Computed values

We ran r²SCAN on Li2Hg [P6/mmm] and found that its share of sunlight that a flat surface absorbs is 16 %, its plasmonic quality −ε1/ε2 at 555 nm is 3.27, its reflectance at 555 nm is 86 %, its transmittance of daylight through a film 10 nm thick is 41 %, its contrast of the reflectance between polarisations at 555 nm is 4 points and its ratio of the second-greatest to the greatest of the three principal plasma energies is 0.82.

When BaPbBiTaO6 [R3] is calculated with r²SCAN, the volume is 15.7 Å³ per atom.

We ran r²SCAN, of the electrons alone, at long wavelengths on KLi2BN2 [I4/mmm] and found that its refractive index is 1.821 and its birefringence is 0.199.

We ran r²SCAN on Li2SrSn2Te4 [R-3m] and found that its volume is 30.9 Å³ per atom.

When PdGaSi [F-43m] is calculated with PBEsol with the coupling to phonons, the Sommerfeld coefficient γ is 3.38 mJ/(mol K²).

When AgLuTe2 [P-421m] is calculated with r²SCAN, of the electrons alone, the refractive index is 3.125 and the birefringence is 0.132.

We ran r²SCAN on PrAcO2Te [Cmcm] and found that its lattice thermal conductivity in its best direction at 300 K by the Boltzmann equation in r2SCAN is 7.65 W/(m K), its free path beyond which half of the heat is carried at 300 K by the Boltzmann equation in r2SCAN is 32.9 nm, its mean lattice thermal conductivity with one isotope of each element at 300 K by the Boltzmann equation in r2SCAN is 6.02 W/(m K) and its share of the heat-carrying phonons' scattering that is by four-phonon collisions at 300 K by the Boltzmann equation in r2SCAN is 10 %.

We ran LDA on InPb2Sn2 [I4/mmm] and found that its density is 9.43 g/cm³ and its states at Fermi level is 0.50 per eV per atom.

Measurements on Li2Si2O5 (Ccc2) find a volume of 11.23 Å³/atom (293 K, diffraction). When LS2 [Ccc2] is calculated with r²SCAN, the volume is 11.3 Å³ per atom.

We ran r²SCAN on MgRh2Al [Fm-3m] and found that its phonon-limited resistivity at 300 K along the best direction in r2SCAN is 2.83 μΩ cm, its ratio of the highest to the lowest resistivity by direction in r2SCAN is 1, its phonon-limited resistivity at 77 K by Ziman's formula is 0.36 μΩ cm, its rise of the phonon-limited resistivity with temperature at 300 K in r2SCAN is 0.381 % per K, its Drude lifetime of the electrons at 300 K in r2SCAN is 43.9 fs and its plasma energy in r2SCAN is 6.28 eV.

Experiment gives PbI2 (R-3m) a volume of 41.84 Å³/atom (diffraction). When lead diiodide [P21/m] is calculated with r²SCAN+rVV10, the volume is 40.5 Å³ per atom.

We ran r²SCAN on Ti2Hg2C [P-3m1] and found that its computed band gap is 0.00 eV.

When Ba4SbAsO [I4mm] is calculated with r²SCAN+rVV10, the volume is 34.5 Å³ per atom.

When Cs2Pd3Te4 [Fmmm] is calculated with r²SCAN+rVV10 (remark: without LO-TO splitting), the top optical phonon is 213 cm⁻¹.

In the lab, Na3PO4 (P-421c) shows a cohesive energy of 3550.7 kJ/mol (enthalpy of atomisation at 298.15 K). When Na3PO4 [Pmn21] is calculated with r²SCAN+rVV10, the density is 2.54 g/cm³, the energy above competing phases is 22 meV/atom and the cohesive energy is 4.68 eV/atom.

We ran a calculation of effective masses (r²SCAN on HSE06+D3's structure, without spin-orbit coupling) on Pd2OBr2 [I41/amd] and found that its greater of the two carriers' density-of-states masses in r2SCAN is 3.76 mₑ.